Computed values

DFT-HSE06 gives Cr(Se2O5)(SeO4) in Cc a calculated smallest direct band-gap energy Eg,dir of 1.87 eV.

DFT-HSE06 gives SrAu2As4 in Fddd a calculated smallest direct band-gap energy Eg,dir of 0.90 eV, a calculated band-gap energy (incl. SOC) of 0.24 eV and a calculated min. direct gap (incl. SOC) of 0.89 eV.

r2SCAN+U gives MgMnGeO4 in Imma a calculated smallest direct band-gap energy Eg,dir of 0.79 eV.

DFT-HSE06 gives Rb2CaCe2Se6 in C2/m a calculated smallest direct band-gap energy Eg,dir of 2.09 eV and a calculated band-gap energy (incl. SOC) of 1.98 eV.

DFT-HSE06 gives perovskite praseodymium chromite (remark: 4f levels left out) a calculated smallest direct band-gap energy Eg,dir of 4.44 eV. As measured, PrCrO3 (Pnma) has a band gap of 3.2 eV (powder, diffuse reflectance).

GW (G0W0 from HSE06) gives trigonal Ge1 Sb4 Se7 in #164 a calculated smallest direct band-gap energy Eg,dir of 0.52 eV, a QP weight at the VBM of 0.77, a quasiparticle renormalization factor Z at the CBM of 0.79, a calculated band-gap energy (incl. SOC) of 0.42 eV and a calculated min. direct gap (incl. SOC) of 0.42 eV.

DFT-HSE06 gives ZnCl2·3H2O in P-1 a calculated smallest direct band-gap energy Eg,dir of 5.94 eV and a calculated band-gap energy (incl. SOC) of 5.93 eV.

DFT-HSE06 gives C14H14N4S4 in C2/c a calculated smallest direct band-gap energy Eg,dir of 4.25 eV and a calculated band-gap energy (incl. SOC) of 4.25 eV.

DFT-HSE06 gives NaFe(SeO3)2 in Pnma a calculated smallest direct band-gap energy Eg,dir of 3.40 eV.

DFT-HSE06 gives orthorhombic Ni3 Se2 Te2 V1 in #35 a calculated smallest direct band-gap energy Eg,dir of 0.40 eV.

GW (G0W0 from r2SCAN) gives Bi2Ge3Te6 in R-3m a calculated smallest direct band-gap energy Eg,dir of 0.92 eV, a QP weight at the VBM of 0.76 and a quasiparticle renormalization factor Z at the CBM of 0.77. In experiments on it, the band gap is 0.24 eV (0 K).

DFT-HSE06 predicts that orthorhombic Cs3 I1 O5 in #63 has a calculated smallest direct band-gap energy Eg,dir of 3.98 eV, a calculated band-gap energy (incl. SOC) of 3.98 eV and a calculated min. direct gap (incl. SOC) of 3.98 eV.

r2SCAN+U+rVV10 predicts that CsYVCl6 in P312 has a calculated smallest direct band-gap energy Eg,dir of 3.31 eV.

DFT-HSE06 gives monoclinic F5 O1 S1 Sm3 in #6 (remark: 4f levels left out) a calculated smallest direct band-gap energy Eg,dir of 4.70 eV.

DFT-HSE06 gives Sr2La2CuTi3O12 in P4/mmm a calculated smallest direct band-gap energy Eg,dir of 2.20 eV.

DFT-HSE06 predicts that monoclinic ThTi2O6 (thorium titanate) in #15 has a calculated smallest direct band-gap energy Eg,dir of 5.06 eV, a calculated band-gap energy (incl. SOC) of 4.87 eV and a calculated min. direct gap (incl. SOC) of 5.00 eV.

DFT-HSE06 gives RhSbAs in P21/c a calculated smallest direct band-gap energy Eg,dir of 0.75 eV, a calculated band-gap energy (incl. SOC) of 0.60 eV and a calculated min. direct gap (incl. SOC) of 0.69 eV. In experiments on it, the band gap is 0.4 eV (ceramic, 300 to 500 K, approximate thermal gap, sintered sample, resistivity vs temperature).

DFT-HSE06 gives MgCl2·12H2O in P21/c a calculated smallest direct band-gap energy Eg,dir of 6.96 eV and a calculated band-gap energy (incl. SOC) of 6.93 eV.

DFT-HSE06 predicts that trigonal At1 Sb1 Te1 in #156 has a calculated smallest direct band-gap energy Eg,dir of 1.04 eV, a calculated band-gap energy (incl. SOC) of 0.32 eV and a calculated min. direct gap (incl. SOC) of 0.32 eV.

DFT-HSE06 gives triclinic C15H26O3S in #1 a calculated smallest direct band-gap energy Eg,dir of 5.93 eV and a calculated band-gap energy (incl. SOC) of 5.86 eV.

DFT-r2SCAN gives triclinic La2 O13 Te2 W2 in #2 a calculated smallest direct band-gap energy Eg,dir of 3.81 eV and a calculated band-gap energy (incl. SOC) of 3.65 eV.

DFT-HSE06 predicts that Na2HgIn2Br6 in C2/m has a calculated smallest direct band-gap energy Eg,dir of 2.66 eV, a calculated band-gap energy (incl. SOC) of 2.67 eV and a calculated min. direct gap (incl. SOC) of 2.67 eV.

DFT-HSE06 gives trigonal Ba3 Cr2 Np1 O9 in #164 a calculated smallest direct band-gap energy Eg,dir of 2.73 eV.

DFT-HSE06 gives SrMg2Sn2O7 in I4/mmm a calculated smallest direct band-gap energy Eg,dir of 4.28 eV, a calculated band-gap energy (incl. SOC) of 3.39 eV and a calculated min. direct gap (incl. SOC) of 4.26 eV.

DFT-HSE06 predicts that rhombohedral Ca4 F10 Mn1 in #166 has a calculated smallest direct band-gap energy Eg,dir of 6.45 eV.

DFT-HSE06 predicts that orthorhombic HgO2 (mercury peroxide) in #61 has a calculated smallest direct band-gap energy Eg,dir of 2.15 eV, a calculated band-gap energy (incl. SOC) of 1.72 eV and a calculated min. direct gap (incl. SOC) of 2.07 eV.

DFT-HSE06 predicts that orthorhombic Cd1 Cr1 Ga1 O4 in #74 has a calculated smallest direct band-gap energy Eg,dir of 3.49 eV.

DFT-HSE06 gives orthorhombic Cs1 F6 Pd1 Rh1 in #74 a calculated smallest direct band-gap energy Eg,dir of 3.11 eV.

r2SCAN+rVV10 predicts that monoclinic Br6 Hg1 Ru1 in #12 has a calculated smallest direct band-gap energy Eg,dir of 0.76 eV and a calculated band-gap energy (incl. SOC) of 0.61 eV.

DFT-HSE06 predicts that monoclinic Ag2 Se2 Sn1 in #15 has a calculated smallest direct band-gap energy Eg,dir of 0.26 eV and a calculated band-gap energy (incl. SOC) of 0.00 eV.

DFT-HSE06 gives Cs3RbTc2O8 in C2/m a calculated smallest direct band-gap energy Eg,dir of 1.57 eV.

r2SCAN+rVV10 predicts that monoclinic Na1 Np2 Te6 Tl3 in #12 has a calculated smallest direct band-gap energy Eg,dir of 0.82 eV and a calculated band-gap energy (incl. SOC) of 0.53 eV.